First-principles data

At the HSEsol level, orthorhombic ordered BaLaSb0.25As0.75 [Amm2, No. 38] shows a mean atomic volume of 34 A^3/atom. At the DFT (PBEsol) level, rhombohedral Sc2SiSe [R-3m, No. 166] shows a mean atomic volume of 20 A^3/atom. At the EAM (force field) level, tetragonal FeCoPt4Ni4 [P4mm, No. 99] (remark: doubtful: it relaxed to a cell whose proportions differ from the given one's by over 8%) shows a mean atomic volume of 12 A^3/atom. According to DFT (PBEsol), NiSb2 [Pa-3] has a mean atomic volume of 20 A^3/atom. When NiSb2 (Pnnm) is measured, the volume is 19.00 Å³/atom (diffraction). At the r2SCAN meta-GGA level, hexagonal VNi3 [P63/mmc, No. 194] shows a mean atomic volume of 11 A^3/atom. As measured, VNi3 (I4/mmm) has a volume of 11.14 Å³/atom (diffraction). At the MACE-MPA-0 (machine-learned potential) level, tetragonal Pt3Ga [I4/mcm, No. 140] shows a mean atomic volume of 15 A^3/atom. When Pt3Ga (P4/mbm) is measured, the volume is 14.76 Å³/atom (diffraction). At the DFT (PBEsol) level, tetragonal Mg2Sc2Co [I4/mmm, No. 139] shows a mean atomic volume of 19 A^3/atom. According to r2SCAN+D3(BJ), monoclinic ordered Zr0.5Hf0.5S1.5Se0.5 [Cm, No. 8] has a mean atomic volume of 23 A^3/atom. According to GFN1-xTB (tight binding), monoclinic SnGeSi5C3 [Cm, No. 8] has a mean atomic volume of 16 A^3/atom. At the HSE06 hybrid DFT level, In2Al3P2As3 [Imm2] shows a mean atomic volume of 24 A^3/atom. At the DFT (PBEsol) level, NbWB [P21/m] shows a mean atomic volume of 13 A^3/atom. According to DFT (PBEsol), tetragonal ordered PtSe0.5S0.5 [P42, No. 77] has a mean atomic volume of 18 A^3/atom.